First-principles data

1. BaFe2HfO6 (R3): r2SCAN meta-GGA net moment 0.00 μB/atom
2. Sc2InGaO6 (R-3), R-3 order with 0% unlike pairs: DFT-LDA volume 11.1 Å³/atom
3. Sr2LaNbO6 (P4/mmm): SevenNet-l3i5 (machine-learned potential) lowest optical phonon at the zone centre (negative if imaginary) -315.4 cm⁻¹
4. MnZnTiO4 (Imma): GGA-PBE lattice constant a 6.001 Å, lattice constant b 6.018 Å, lattice constant c 8.819 Å, density 4.842 g/cm³, mean distance to the nearest neighbour 2.012 Å, shortest distance from O to its first shell of neighbours 1.989 Å
5. Cs2LiScCl6 (R-3m), +2.4% biaxial strain in the (10-10) plane: PET-MAD-S 1.6 (machine-learned potential) volume 28.6 Å³/atom; vs experiment: unstrained Cs2LiScCl6 (R-3m): volume = 27.66 Å³/atom (diffraction)
6. SiO2 (P6222), +1.5% biaxial strain in the (10-10) plane: GGA-PBEsol energy relative to the unstrained cell 3.783 meV/atom, mean in-plane stress, positive in tension 3.083 GPa
7. MgZn4O5 (I-4m2), at 7.5 GPa: r2SCAN meta-GGA change in volume -4.533 %
8. ordered AlP0.2As0.6Sb0.2 (R3m): SevenNet-l3i5 (machine-learned potential) elastic constant C44 26.71 GPa, Poisson's ratio (Hill average) 0.293, Vickers hardness (empirical estimate) 4.488 GPa, longitudinal speed of sound in a polycrystal 5.374 km/s, transverse speed of sound in a polycrystal 2.908 km/s, elastic Debye temperature 334.0 K
9. WHfO4 (Cmmm), under biaxial strain of +2.4% in the (001) plane, other dimensions fixed: DFT-LDA density of states within about 0.2 eV of the Fermi level 0.796 states/eV per atom
10. CoNi3Ge2Si2 (Pm): GGA-PBEsol lowest optical phonon at the zone centre (negative if imaginary) 125.3 cm⁻¹
11. rhombohedral GeSe (R3m): DFT-LDA (remark: without LO-TO splitting) top optical phonon 143 cm-1; vs experiment: GeSe (gamma, hexagonal layered, P63mc): highest zone-centre phonon = 269 cm⁻¹ (Raman spectroscopy)
12. BaSnSO6 (F-43m): MACE-MPA-0 (machine-learned potential) longitudinal speed of sound in a polycrystal 6.554 km/s, transverse speed of sound in a polycrystal 3.986 km/s, elastic Debye temperature 559.2 K
13. AgBiO2 (P4mm), in the unit cell of AuBiO2: GGA-PBE lowest optical phonon at the zone centre (negative if imaginary) 85.47 cm⁻¹
14. SnSb2Te4, two-dimensional crystal: PBE0@PBE ionization energy 5.08 eV
15. hcp cadmium: SevenNet-l3i5 (machine-learned potential) bulk modulus 31 GPa; vs experiment: bulk modulus = 46.7 GPa (hcp)
16. Hf2TiGeO8 (P2), +1.5% uniaxial deformation along [001]: PET-MAD-S 1.6 (machine-learned potential) volume 12.5 Å³/atom
17. ordered VOCl0.5Br0.5, two-dimensional crystal: GGA-PBE density of states at the Fermi level 0.859 states/eV per atom, spin polarisation near the Fermi level 100 %, largest spin moment on one atom 1.856 μB
18. rhombohedral BiAlO3 (R3c), -1% biaxial strain in the (0001) plane: GGA-PBEsol lattice constant a 5.306 Å, lattice constant c 13.29 Å, density 8.727 g/cm³, mean distance to the nearest neighbour 1.969 Å, shortest distance from O to its first shell of neighbours 1.872 Å, longest distance from O to its first shell of neighbours 1.946 Å; vs experiment: unstrained BiAlO3 (R3c): a = 5.375, c = 13.391 Å (powder); unstrained BiAlO3 (perovskite, R3c): density = 8.201 g/cm³ (from unit-cell volume)
19. Mg2SnSiN4 (I-4): GW (G₀W₀@PBE) calculated smallest direct gap 3.909 eV
20. FeCoNi2 (Pmm2), -0.5% uniaxial strain along [001]: DFT-LDA density of states within about 0.2 eV of the Fermi level 1.101 states/eV per atom, mean Fermi velocity 2.504 10⁵ m/s, spin polarisation near the Fermi level -64.98 %, largest spin moment on one atom 2.562 μB, energy relative to the unstrained cell 0.251 meV/atom, uniaxial stress, positive in tension -1.456 GPa
21. ordered Zr0.25Ti0.75O2 (Cmmm): GFN1-xTB (tight binding) lowest optical phonon at the zone centre (negative if imaginary) -180.9 cm⁻¹
22. wurtzite ZnSe (P63mc), -0.8% uniaxial strain along [0001]: DFT-LDA calculated smallest direct gap 1.557 eV; vs experiment: unstrained ZnSe (wurtzite, P63mc): band gap = 2.8 eV (300 K, direct)
23. InLiO (P4/mmm), -1.6% equibiaxial strain in (110): DFT-LDA density of states within about 0.2 eV of the Fermi level 0.149 states/eV per atom, energy relative to the unstrained cell 4.441 meV/atom, mean in-plane stress, positive in tension -3.255 GPa
24. GaTe (gallium telluride), two-dimensional crystal, biaxial in-plane strain ε = -2%: DFT-LDA mean electron mass 0.27 m_e